Simulation summary

Compound  Symmetry  Case  Functional  Remark  Result  experiment
zinc-blende AlP  F-43m  +0.8% biaxial strain in the (110) plane  GFN1-xTB (tight binding)  -  volume 21.7 Å³ per atom  -
trigonal AgCuAl  #156  external pressure of 3 GPa  PET-OMat-S (machine-learned potential)  -  volume 14.7 Å³ per atom  -
MnP-type NiSi  #62  -  DFT (LDA)  -  volume 11.6 Å³ per atom  volume 12.10 Å³/atom (diffraction)
monoclinic PbIn9  #5  -  PBE+D3  -  density of states at the Fermi level 0.431 states/eV per atom  -
orthorhombic Ga2AlAs3  #44  (001) plane strained biaxially by +2%, remaining dimensions unchanged  GFN1-xTB (tight binding)  without LO-TO splitting  highest zone-center phonon 301 cm⁻¹  -
rhombohedral CdHgSSe  #160  -  DFT-PBEsol  -  volume 26.8 Å³ per atom  -
trigonal Cu4InGa3O8  #164  [11-20], [0001] shear strain component = +2.25%  DFT-PBEsol  -  mean distance to the nearest neighbour 1.886 Å; shortest distance from O to its first shell of neighbours 1.831 Å; longest distance from O to its first shell of neighbours 2.019 Å  -
rhombohedral Li4NCl  #166  under biaxial strain of -1% in the (0001) plane  PET-OMAD-S (machine-learned potential)  -  energy relative to the unstrained cell 0.875 meV/atom; mean in-plane stress, positive in tension -1.157 GPa  -